Computed values

Calculations on Na3LiC4N4 [Pm, No. 6] with HSE06 yield a computed VBM–CBM gap of 7.33 eV.
Calculations on AlGa5Si6P6 [Cm, No. 8] with r2SCAN yield a ΔEf of -0.34 eV per atom.
Calculations on the (0 1 0) surface plane of Sc3TaNb2C6 [C2/m, No. 12] (9.5 Å thick film) with r2SCAN+SOC (remark: doubtful: it includes the strain energy of another functional's geometry) yield a surface formation energy of 3.07 J/m².
Calculations on Pt4Ag2SeS5 [Cm, No. 8] with r2SCAN yield a computed VBM–CBM gap of 0.35 eV.
With PBEsol, we obtain for the (0 1 0) surface plane of Au3O4 [P2_1/c, No. 14] (13.6 Å thick film) a density of states within about 0.2 eV of the Fermi energy of 0.610 states/eV per atom.
With r2SCAN, we obtain for a neutral Sb-on-Bi antisite in SrZnBiSb [C2/m] (32-atom cell) an average nearest-neighbor outward relaxation at the defect site of -0.032 Å and a max. displacement of host atoms of 0.036 Å.
Calculations on the (0 1 0) surface plane of CeSi [Pnma, No. 62] (3.8 Å thick film) with PBEsol yield a computed VBM–CBM gap of 0.00 eV. In experiments on bulk CeSi (FeB type, Pnma), the band gap is 0 eV (a metal, no gap).
With HSE06, we obtain for chalcopyrite AgAlSe2 a lattice constant a of 6.011 Å and a lattice parameter c of 10.98 Å. When it is measured, a = 5.968 Å.
Calculations on Ca3ZnCd3 [Imm2, No. 44] with PBEsol yield a density of states within about 0.4 eV of the Fermi energy of 0.656 states/eV per atom, a Hill shear modulus of 17.00 GPa, a Hill Young's modulus EH of 43.99 GPa, a frequency of the highest optical mode at Γ in the computed cell of 184.3 cm⁻¹, an energy of mixing ΔE_mix (reference states: Ca3Zn4 and Ca3Cd4, both in space group Immm) of 1.658 meV/atom and an isotropic Poisson ratio (VRH) of 0.293.
With r2SCAN, we obtain for a neutral missing Mg atom (site 1 of 2) in Mg2Cd4ZnSe7 [R3m, No. 160] (42-atom supercell, referenced to the pure elements) a defect formation enthalpy ΔHf of 5.50 eV.
Calculations on the (0 1 0) surface plane of Bi2InSbTe6 [Imm2, No. 44] (9.5 Å thick film) with BEEF-vdW yield a density of states within about 0.2 eV of the Fermi energy of 0.589 states/eV per atom.
Calculations on NbVIr6 [P-6m2, No. 187] with HSE06 yield an aggregate shear-wave velocity VS of 3.352 km s⁻¹ and a θD from elastic constants of 458.8 K.